We ran HSE06 on ordered Hg0.25Zn0.75S in R3m, No. 160 and found that its lattice parameter a is 3.911 Å and its unit-cell parameter c is 77.37 Å.
When ordered InTe0.5S0.5 in Pmn21, No. 31 is calculated with PBEsol, the lattice parameter a is 4.194 Å, the b is 4.688 Å and the unit-cell parameter c is 11.13 Å.
When the point defect Zn_Li (site 2 of 3) in Li3NbO4 in P2/c, No. 13 (sublattice concentration 1/12) is calculated with HSE06, the lattice parameter a is 5.097 Å, the b is 6.093 Å, the unit-cell parameter c is 5.100 Å, the average of the 6 shortest interatomic distances from the doping site is 2.129 Å and the volume change per atom is 1.929 %.
When the point defect Sc_Y in YPtCuGa2 in P4/nmm, No. 129 (sublattice concentration 1/6) is calculated with r2SCAN, the lattice parameter a is 4.104 Å, the unit-cell parameter c is 10.44 Å, the average of the 16 shortest interatomic distances from the doping site is 3.222 Å and the volume change per atom is -0.972 %.
When a (110) film of HgSb2 (about 10 Å thick) is calculated with PBEsol, the lattice parameter a is 8.200 Å, the b is 9.307 Å, the avg. NN distance rNN is 2.901 Å and the thickness between the outermost atoms is 8.217 Å.
We ran r2SCAN on MnRh2Pd6 in C2/m (remark: not the ground state) and found that its lattice parameter a is 11.62 Å, its b is 3.884 Å, its unit-cell parameter c is 6.146 Å, its crystallographic density Dx is 11.34 g/cm3, its avg. NN distance rNN is 2.699 Å and its conventional unit-cell parameter β is 108.2 °.
We ran r2SCAN on Ag6SiSO8 in I41/amd, No. 141 and found that its lattice parameter a is 6.926 Å, its unit-cell parameter c is 18.06 Å, its crystallographic density Dx is 6.405 g/cm3, its avg. NN distance rNN is 1.827 Å and its mean interatomic distance between silicon and its 4 nearest neighbouring atoms is 1.645 Å. In the lab, it shows a = 7.06, c = 17.66 Å (diffraction).
When C substituting for O in Zr4O in Pm-3m (1 in 7) is calculated with r2SCAN, the lattice parameter a is 4.560 Å, the average of the 6 shortest interatomic distances from the doping site is 2.278 Å and the volume change per atom is 0.695 %.
We ran r2SCAN on B substituting for Si in Ba2SiSe4 in Ama2 (1 in 4) and found that its lattice parameter a is 10.57 Å, its b is 11.04 Å, its unit-cell parameter c is 7.649 Å, its average of the 4 shortest interatomic distances from the doping site is 2.090 Å and its volume change per atom is -1.325 %.
When the point defect C_Si in Zn2SiO4 phase II (sublattice concentration 1/8) is calculated with HSE06, the lattice parameter a is 7.006 Å, the unit-cell parameter c is 6.389 Å, the average of the 4 shortest interatomic distances from the doping site is 1.404 Å and the volume change per atom is -1.946 %.
When Ca3SbBr3 in Pm-3m, No. 221 is calculated with r2SCAN, the lattice parameter a is 6.101 Å.
We ran r2SCAN on the point defect Ti_Sn in A15 Nb3Sn in Pm-3n, No. 223 (sublattice concentration 1/8) and found that its lattice parameter a is 5.294 Å, its average of the 12 shortest interatomic distances from the doping site is 2.923 Å and its volume change per atom is -0.585 %.